Computed values

hcp Rh (space group P63/mmc) was studied in PBEsol+DMFT, where its largest screened d-shell local moment in the paramagnetic phase equals 0.169 μB, its largest equal-time local magnetic moment of any d shell equals 1.334 μB and its QP mass enhancement equals 1.251.
Mo2RhNi (space group P4/mmm) was studied in PET-OMat-S (machine-learned potential), where its second-order elastic constant C44 equals 156.5 GPa, its Poisson's ratio (Voigt–Reuss–Hill average) equals 0.309, its longitudinal sound speed in the polycrystalline material equals 6.065 km s⁻¹, its transverse wave speed cT in a polycrystalline solid equals 3.188 km s⁻¹ and its Debye temperature ΘD from the average sound velocity equals 440.9 K.
Experiment gives Ca2Nb2O7 (Pna21) a volume of 12.72 Å³/atom (diffraction). Within r2SCAN+rVV10, Ca2Nb2O7 (space group Cmc21) is found to have a volume of 13 Å³/atom.
Within r2SCAN, ZnSnF6 (space group R-3) is found to have a density ρ of 4.659 g cm⁻³, a mean distance to the closest neighbouring atom of 1.980 angstrom and a ⟨d⟩ from the Zn site to its 6 NNs of 2.019 angstrom.
RuGe2 (space group C2/m) was studied in HSE03 (remark: without LO-TO splitting), where its top zone-centre optical mode equals 345 1/cm.
In4GaAs4Sb (space group R3m) (at the lattice parameters of In4GaP4Sb) was studied in r2SCAN, where its calculated electronic band gap equals 0.0 eV.
Experimentally, BP (F-43m) has a volume of 11.77 Å³/atom (diffraction). Within PBEsol, zinc blende BP (space group F-43m) is found to have a volume of 12 Å³/atom.
CS2 (space group Cmce) (at 1.5 GPa) was studied in SOGGA, where its calculated lowest direct bandgap equals 2.763 eV.
Within r2SCAN+rVV10+SOC, ZnSc2In (space group Cmcm) is found to have a volume of 20 Å³/atom.
Within LDA, Pb3ZnSTe3 (space group R3m) is found to have a volume of 27 Å³/atom.
In experiments on SrF2 (Fm-3m), the volume is 15.54 Å³/atom (diffraction). Within PBEsol, cubic SrF2 (fluorite (C1) input geometry) is found to have a volume of 16 Å³/atom.
Na2PbSnCl6 (space group R3) was studied in PBEsol+D3 (remark: without LO-TO splitting), where its top zone-centre optical mode equals 231 1/cm.